Computed values

compound  symmetry  method  result  experiment
CuZn2GaS4  Pmn21  HSE  computed minimum vertical gap between the valence and conduction bands 2.73 eV  -
LuMn2Si2  I4/mmm  r²SCAN  volume 15.2 Å3/atom  -
triclinic Mn₂VO₅  P-1, no. 2  r²SCAN+U  formation energy per atom -2.21 eV per atom  -
monoclinic PbNbS₃  Pc, no. 7  GGA-PBEsol  volume 22.0 Å3/atom  -
monoclinic Be₂(SO₄)F₂  C2, no. 5  GGA-PBE  ρ 2.48 g/cm^3; decomposition energy (negative if stable) 13 meV/atom; cohesive energy 5.10 eV per atom  -
Ba2PdTeO6  Fm-3m  GGA-PBE  formation energy per atom -1.66 eV per atom  -
hexagonal YFeNi₄  P-6m2, no. 187  r²SCAN  net magnetization 0.74 μ_B/atom  YFeNi4 (alloy, P6/mmm): saturation moment per atom = 0.6667 μB (4 K, magnetometry up to 21 kOe)
tetragonal CuNiF₄  P-42₁m, no. 113  r²SCAN  volume 11.1 Å3/atom  -
Zr2SnC MAX phase  P63/mmc  r²SCAN  formation energy per atom -0.88 eV per atom  -
tetragonal LuYO₂I₂  P4mm, no. 99  DD-r²SCANH with spin-orbit coupling  offset of the lowest direct gap above the band gap computed with DD-r²SCANH 0.22 eV  -
rhombohedral Ag₃FeCl₆  R-3, no. 148  r²SCAN+rVV10  net magnetization 0.00 μ_B/atom  -
K3Au3Bi2  Pmmn  r²SCAN+rVV10  formation energy per atom -0.33 eV per atom  -
SmPd2P2  I4/mmm  the free ion's multiplets  300 K effective moment of the f-block ion in the free-ion limit 1.6 μB  -
orthorhombic Ba₃Hf₂O₇  Cmmm, no. 65  HSE06+D3  computed minimum vertical gap between the valence and conduction bands 4.97 eV; ρ 7.88 g/cm^3; decomposition energy (negative if stable) 96 meV/atom  -
V2BP  P63/mmc  r²SCAN  G 140 GPa; tensile modulus 344 GPa  -
tetragonal CuZnAs  P4/nmm, no. 129  GGA-PBE  computed band-gap energy 0.00 eV  -